ZnSO4 (Pnma), -3% biaxial strain in the (100) plane / DFT (PBE) / volume: 12 Å³/atom; vs lab value: unstrained ZnSO4 (Pnma): volume = 11.55 Å³/atom (diffraction)
monoclinic MgNiO2 (C2/m) / PET-OMat-S (machine-learned potential) (remark: without LO-TO splitting) / top optical phonon: 574 cm-1
rhombohedral CN4V5 (R-3m), ε_biax = +2% in the (11-20) plane, all other strains zero / DFT (PBEsol) / density of states within about 0.2 eV of the Fermi level: 0.770 states/eV per atom / energy relative to the unstrained cell: 16.21 meV/atom / mean in-plane stress, positive in tension: 14.40 GPa
orthorhombic Pb4S2SeTe (Cmmm) / PET-OMat-S (machine-learned potential) / lowest optical phonon at the zone centre (negative if imaginary): -65.91 cm⁻¹